DFT results

titanium nitride (TiN); r2SCAN+D4; shear modulus of a randomly oriented polycrystal 208 GPa; tensile modulus (isotropic) 507 GPa; Poisson's ratio (polycrystalline average) 0.220; single-crystal elastic constant C11 637 GPa; single-crystal elastic constant C12 133 GPa; single-crystal elastic constant C13 133 GPa [measured: shear modulus 173 GPa (Brillouin scattering), Young's modulus 343 GPa, Poisson's ratio 0.25, C11 625 GPa (cubic), C12 171 GPa (cubic)]
antifluorite magnesium germanide (Fm3̄m); AM05; shear modulus of a randomly oriented polycrystal 44.2 GPa; tensile modulus (isotropic) 103 GPa; Poisson's ratio (polycrystalline average) 0.169; single-crystal elastic constant C11 112 GPa; single-crystal elastic constant C12 22.0 GPa; single-crystal elastic constant C13 22.0 GPa [measured: shear modulus 46.9 GPa (single crystal, isotropic average of measured single-crystal elastic constants), C11 117.9 GPa, C12 23 GPa (single crystal, 298 K, adiabatic)]
rutile FeF2 (P42/mnm); revPBE+D3 (remark: D3 may have made this false); shear modulus of a randomly oriented polycrystal 30.9 GPa; tensile modulus (isotropic) 83.4 GPa; Poisson's ratio (polycrystalline average) 0.351; single-crystal elastic constant C11 110 GPa; single-crystal elastic constant C12 85.1 GPa; single-crystal elastic constant C13 77.6 GPa [measured: C11 121.1 GPa (298 K), C12 98.72 GPa (1.5 K), C13 93.04 GPa (1.5 K)]
cubic gadolinium gallium garnet (Gd₃Ga₅O₁₂) (Ia3̄d); r2SCAN0; shear modulus of a randomly oriented polycrystal 93.9 GPa; tensile modulus (isotropic) 241 GPa; Poisson's ratio (polycrystalline average) 0.283; single-crystal elastic constant C11 307 GPa; single-crystal elastic constant C12 125 GPa; single-crystal elastic constant C13 125 GPa [measured: shear modulus 88 GPa (garnet, single crystal, average from measured elastic constants, Brillouin scattering), Young's modulus 225 GPa (garnet, single crystal, average from measured elastic constants, Brillouin scattering), Poisson's ratio 0.28 (garnet, single crystal, average from measured elastic constants, Brillouin scattering), C11 285.7 GPa (garnet, single crystal, 293 K), C12 114 GPa (garnet, single crystal, 298 K)]
monoclinic CaFeSi₂O₆ (C2/c); r²SCAN; shear modulus of a randomly oriented polycrystal 55.3 GPa; tensile modulus (isotropic) 144 GPa; Poisson's ratio (polycrystalline average) 0.298; single-crystal elastic constant C11 217 GPa; single-crystal elastic constant C12 90.8 GPa; single-crystal elastic constant C13 69.3 GPa [measured: shear modulus 61 GPa (hedenbergite, single crystal, 298 K, isotropic average)]
aluminum nitride (AlN); r²SCAN; shear modulus of a randomly oriented polycrystal 133 GPa; tensile modulus (isotropic) 329 GPa; Poisson's ratio (polycrystalline average) 0.239; single-crystal elastic constant C11 408 GPa; single-crystal elastic constant C12 138 GPa; single-crystal elastic constant C13 105 GPa [measured: shear modulus 130.8 GPa, Young's modulus 308 GPa (hexagonal, ceramic), Poisson's ratio 0.237 (isotropic average of measured elastic constants), C11 390 GPa (hexagonal, single crystal, extracted by fitting measured SAW data, surface acoustic wave velocities), C12 140 GPa (hexagonal, single crystal, extracted by fitting measured SAW data, surface acoustic wave velocities), C13 99 GPa]
wurtzite zinc sulfide; vdW-DF3-opt2; shear modulus of a randomly oriented polycrystal 32.6 GPa; tensile modulus (isotropic) 85.1 GPa; Poisson's ratio (polycrystalline average) 0.308; single-crystal elastic constant C11 120 GPa; single-crystal elastic constant C12 56.4 GPa; single-crystal elastic constant C13 42.2 GPa [measured: shear modulus 33.3 GPa (single crystal), Young's modulus 87.3 GPa (single crystal), Poisson's ratio 0.31 (single crystal), C11 122 GPa (single crystal, ultrasonic), C12 60 GPa (single crystal, ultrasonic), C13 45 GPa (single crystal, ultrasonic)]
dwornikite (NiSO₄·H₂O); r2SCAN+D3; shear modulus of a randomly oriented polycrystal 32.3 GPa; tensile modulus (isotropic) 84.4 GPa; Poisson's ratio (polycrystalline average) 0.306; single-crystal elastic constant C11 174 GPa; single-crystal elastic constant C12 74.2 GPa; single-crystal elastic constant C13 43.6 GPa
chalcopyrite zinc tin phosphide; BEEF-vdW; shear modulus of a randomly oriented polycrystal 38.4 GPa; tensile modulus (isotropic) 95.8 GPa; Poisson's ratio (polycrystalline average) 0.246; single-crystal elastic constant C11 96.8 GPa; single-crystal elastic constant C12 45.8 GPa; single-crystal elastic constant C13 45.6 GPa
cubic strontium germanate; revPBE; shear modulus of a randomly oriented polycrystal 109 GPa; tensile modulus (isotropic) 263 GPa; Poisson's ratio (polycrystalline average) 0.200; single-crystal elastic constant C11 256 GPa; single-crystal elastic constant C12 91.1 GPa; single-crystal elastic constant C13 91.1 GPa
orthorhombic cadmium antimonide (CdSb) (Pbca); B3LYP; shear modulus of a randomly oriented polycrystal 20.5 GPa; tensile modulus (isotropic) 51.4 GPa; Poisson's ratio (polycrystalline average) 0.255; single-crystal elastic constant C11 52.7 GPa; single-crystal elastic constant C12 25.4 GPa; single-crystal elastic constant C13 19.7 GPa
Cr3Si-type V₃Ge; revPBE; shear modulus of a randomly oriented polycrystal 48.5 GPa; tensile modulus (isotropic) 133 GPa; Poisson's ratio (polycrystalline average) 0.374; single-crystal elastic constant C11 242 GPa; single-crystal elastic constant C12 144 GPa; single-crystal elastic constant C13 144 GPa [measured: C11 291.4 GPa (A15, single crystal, 298 K), C12 113.3 GPa (A15, single crystal, 77 K)]
MgCr2O4 (Cmcm); r2SCAN+D4; shear modulus of a randomly oriented polycrystal 108 GPa; tensile modulus (isotropic) 277 GPa; Poisson's ratio (polycrystalline average) 0.278; single-crystal elastic constant C11 400 GPa; single-crystal elastic constant C12 127 GPa; single-crystal elastic constant C13 79.6 GPa
cubic rubidium borohydride (F4̄3m); r2SCAN+rVV10; shear modulus of a randomly oriented polycrystal 9.49 GPa; tensile modulus (isotropic) 23.8 GPa; Poisson's ratio (polycrystalline average) 0.253; single-crystal elastic constant C11 40.5 GPa; single-crystal elastic constant C12 3.8 GPa; single-crystal elastic constant C13 3.8 GPa
cubic strontium nitrate (Sr(NO₃)₂) (Pa3̄); r2SCAN+rVV10; shear modulus of a randomly oriented polycrystal 15.4 GPa; tensile modulus (isotropic) 41.1 GPa; Poisson's ratio (polycrystalline average) 0.334; single-crystal elastic constant C11 53.2 GPa; single-crystal elastic constant C12 35.1 GPa; single-crystal elastic constant C13 35.1 GPa [measured: shear modulus 13.8 GPa (298 K, Hill average of single-crystal elastic constants), Young's modulus 30.9 GPa (293 K, Hill average of single-crystal elastic constants), Poisson's ratio 0.302 (298 K, Hill average of single-crystal elastic constants), C11 42.55 GPa (cubic, single crystal, 293 K), C12 29.2 GPa (at 293 K)]
cubic cesium silver bismuth bromide (Cs₂AgBiBr₆) (Fm3̄m); r²SCAN; shear modulus of a randomly oriented polycrystal 9.61 GPa; tensile modulus (isotropic) 25.5 GPa; Poisson's ratio (polycrystalline average) 0.327; single-crystal elastic constant C11 41.4 GPa; single-crystal elastic constant C12 16.3 GPa; single-crystal elastic constant C13 16.3 GPa [measured: Young's modulus 22.6 GPa, C11 44.5 GPa (by inelastic x-ray scattering, on a single crystal), C12 17.63 GPa (single crystal, inelastic X-ray scattering)]
hexagonal W₅B₂₁ (P6₃/m); vdW-DF2; shear modulus of a randomly oriented polycrystal 223 GPa; tensile modulus (isotropic) 519 GPa; Poisson's ratio (polycrystalline average) 0.165
epsilon-cobalt monosilicide; revTPSS; shear modulus of a randomly oriented polycrystal 134 GPa; tensile modulus (isotropic) 341 GPa; Poisson's ratio (polycrystalline average) 0.274; single-crystal elastic constant C11 430 GPa; single-crystal elastic constant C12 162 GPa; single-crystal elastic constant C13 162 GPa [measured: C11 345.3 GPa (single crystal, 300 K), C12 133.2 GPa (single crystal, 6.5 K, sound velocities)]
211 MAX phase Nb₂AlC; revTPSS; shear modulus of a randomly oriented polycrystal 122 GPa; tensile modulus (isotropic) 301 GPa; Poisson's ratio (polycrystalline average) 0.230; single-crystal elastic constant C11 331 GPa; single-crystal elastic constant C12 100 GPa; single-crystal elastic constant C13 125 GPa [measured: shear modulus 117 GPa, Young's modulus 294 GPa (polycrystal), Poisson's ratio 0.21]
wurtzite InN (P63mc); r2SCAN+rVV10; shear modulus of a randomly oriented polycrystal 55.6 GPa; tensile modulus (isotropic) 148 GPa; Poisson's ratio (polycrystalline average) 0.329; single-crystal elastic constant C11 226 GPa; single-crystal elastic constant C12 115 GPa; single-crystal elastic constant C13 96.0 GPa [measured: C12 104 GPa (298 K); InN (P63mc): C11 225 GPa (film, grazing-incidence inelastic x-ray scattering), C13 108 GPa (film, grazing-incidence inelastic x-ray scattering)]
tiemannite (mercury selenide); GGA-PBEsol; shear modulus of a randomly oriented polycrystal 14.4 GPa; tensile modulus (isotropic) 39.6 GPa; Poisson's ratio (polycrystalline average) 0.372; single-crystal elastic constant C11 61.4 GPa; single-crystal elastic constant C12 46.5 GPa; single-crystal elastic constant C13 46.5 GPa [measured: shear modulus 14.8 GPa (isotropic average of measured elastic constants), Poisson's ratio 0.361 (isotropic average of measured elastic constants), C11 62.2 GPa (ultrasonic wave velocities), C12 44 GPa (300 K)]
tetragonal calcium tungstate (CaWO₄) (I4₁/a); LAK; shear modulus of a randomly oriented polycrystal 42.2 GPa; tensile modulus (isotropic) 109 GPa; Poisson's ratio (polycrystalline average) 0.296; single-crystal elastic constant C11 159 GPa; single-crystal elastic constant C12 67.1 GPa; single-crystal elastic constant C13 54.1 GPa [measured: shear modulus 37 GPa, Young's modulus 96 GPa, Poisson's ratio 0.29, C11 146 GPa (tetragonal, single crystal, 298 K), C12 61 GPa (scheelite, single crystal, 298 K), C13 50.4 GPa (single crystal, 293 K)]
Ti5Si3 (P63/mcm); HSE; shear modulus of a randomly oriented polycrystal 111 GPa; tensile modulus (isotropic) 269 GPa; Poisson's ratio (polycrystalline average) 0.215; single-crystal elastic constant C11 320 GPa; single-crystal elastic constant C12 122 GPa; single-crystal elastic constant C13 56.0 GPa [measured: shear modulus 96 GPa (single crystal, Hill average of elastic constants measured by resonance), Young's modulus 225 GPa (Mn5Si3 type), Poisson's ratio 0.22 (hexagonal D88 (Mn5Si3 type), single crystal, derived from measured single-crystal elastic constants), C11 285 GPa (hexagonal Ti5Si3, 298 K), C12 106 GPa (single crystal, rectangular parallelepiped resonance), C13 53 GPa]
rock-salt NbC (Fm-3m); LDA; shear modulus of a randomly oriented polycrystal 225 GPa; tensile modulus (isotropic) 551 GPa; Poisson's ratio (polycrystalline average) 0.226; single-crystal elastic constant C11 749 GPa; single-crystal elastic constant C12 128 GPa; single-crystal elastic constant C13 128 GPa [measured: shear modulus 200 GPa (cubic, 293 K), Young's modulus 429 GPa (polycrystal, 300 K, nanoindentation), Poisson's ratio 0.22 (298 K), C11 620 GPa (rock salt, single crystal), C12 200 GPa (rock salt, single crystal)]
L12 ZrRh₃; AM05; shear modulus of a randomly oriented polycrystal 127 GPa; tensile modulus (isotropic) 324 GPa; Poisson's ratio (polycrystalline average) 0.274; single-crystal elastic constant C11 356 GPa; single-crystal elastic constant C12 181 GPa; single-crystal elastic constant C13 181 GPa
C15 ZrFe₂ (Fd3̄m); vdW-DF3-opt2; shear modulus of a randomly oriented polycrystal 68.1 GPa; tensile modulus (isotropic) 180 GPa; Poisson's ratio (polycrystalline average) 0.320; single-crystal elastic constant C11 236 GPa; single-crystal elastic constant C12 131 GPa; single-crystal elastic constant C13 131 GPa [measured: shear modulus 75.6 GPa (C15 Laves, polycrystal, corrected for porosity, ultrasonic pulse-echo), Young's modulus 186 GPa (polycrystal, sound velocities), Poisson's ratio 0.26 (polycrystal, derived from the sound-velocity E and G of Okada et al.)]
cubic cesium lead chloride; vdW-DF2; shear modulus of a randomly oriented polycrystal 9.23 GPa; tensile modulus (isotropic) 24.4 GPa; Poisson's ratio (polycrystalline average) 0.319; single-crystal elastic constant C11 50.8 GPa; single-crystal elastic constant C12 8.2 GPa; single-crystal elastic constant C13 8.2 GPa [measured: shear modulus 5.67 GPa (cubic perovskite, single crystal, 323 K, isotropic Hill average from single-crystal elastic constants, ultrasonic pulse), Poisson's ratio 0.373 (cubic perovskite, single crystal, 323 K, isotropic Hill average from single-crystal elastic constants, ultrasonic pulse)]
TiP-type molybdenum monocarbide; HSEsol; shear modulus of a randomly oriented polycrystal 147 GPa; tensile modulus (isotropic) 392 GPa; Poisson's ratio (polycrystalline average) 0.333; single-crystal elastic constant C11 602 GPa; single-crystal elastic constant C12 185 GPa; single-crystal elastic constant C13 361 GPa [measured: MoC (phase not stated): Poisson's ratio 0.2038 (298 K, sample density 7.60 g/cm3, not fully dense)]
rock-salt hafnium nitride; r2SCAN+rVV10; shear modulus of a randomly oriented polycrystal 168 GPa; tensile modulus (isotropic) 422 GPa; Poisson's ratio (polycrystalline average) 0.257; single-crystal elastic constant C11 630 GPa; single-crystal elastic constant C12 119 GPa; single-crystal elastic constant C13 119 GPa [measured: shear modulus 141 GPa (isotropic average), Young's modulus 498 GPa (rock salt, orientation average from single-crystal elastic constants), Poisson's ratio 0.28 (sound velocity), C11 679 GPa (rock salt), C12 119 GPa (rock salt)]
body-centered cubic potassium; HSE; shear modulus of a randomly oriented polycrystal 1.29 GPa; tensile modulus (isotropic) 3.44 GPa; Poisson's ratio (polycrystalline average) 0.337; single-crystal elastic constant C11 4.0 GPa; single-crystal elastic constant C12 3.3 GPa; single-crystal elastic constant C13 3.3 GPa [measured: shear modulus 1.3 GPa (bcc), Young's modulus 3.53 GPa (bcc, 90 K), Poisson's ratio 0.35 (bcc, 298 K, annealed), C11 3.71 GPa (bcc, single crystal, 295 K), C12 3.15 GPa (single crystal, 298 K)]
TbN (Fm-3m); vdW-DF-cx; shear modulus of a randomly oriented polycrystal 129 GPa; tensile modulus (isotropic) 310 GPa; Poisson's ratio (polycrystalline average) 0.200; single-crystal elastic constant C11 368 GPa; single-crystal elastic constant C12 74.8 GPa; single-crystal elastic constant C13 74.8 GPa
orthorhombic Mg₁₀Si₃O₁₄(OH)₄ (Pnn2); r²SCAN; shear modulus of a randomly oriented polycrystal 101 GPa; tensile modulus (isotropic) 250 GPa; single-crystal elastic constant C11 289 GPa; single-crystal elastic constant C12 70.6 GPa; single-crystal elastic constant C13 97.0 GPa; single-crystal elastic constant C33 296 GPa [measured: Mg10Si3O14(OH)4 (superhydrous B, Pnnm): shear modulus 96.99 GPa (Hill average of single-crystal elastic constants)]